DFT results

At the PET-OMat-S (machine-learned potential) level, Be₂CdZnTeSe₃ (space group Cm) shows a volume of 23.0 Å³/atom. At the DFT (PBEsol) level, ScInAl₂N₄ (space group Pm) shows a volume of 12.4 Å³/atom. At the DFT (r2SCAN) level, YNbO4 (space group P21/c) shows a volume of 13.1 Å³/atom. When YNbO4 (C2/c) is measured, the volume is 12.36 Å³/atom (diffraction). According to DFT (r2SCAN), HfTiGeSiO₈ (space group Pm) has a volume of 10.0 Å³/atom. According to PBE+D3(BJ), Pd₅AlI₂ (space group I4/mmm) has a volume of 19.5 Å³/atom. Experiment gives it a volume of 20.07 Å³/atom (diffraction). At the SevenNet-0 (machine-learned potential) level, orthorhombic tridymite (SiO₂) (space group C222₁) shows a volume of 15.8 Å³/atom. When it is measured, the volume is 15.08 Å³/atom (diffraction). At the WC level, In2AsBr3 (space group P4/mmm) shows a volume of 29.7 Å³/atom. According to DFT (PBE), LuZrPt₃Au (space group Cm) has a volume of 18.7 Å³/atom.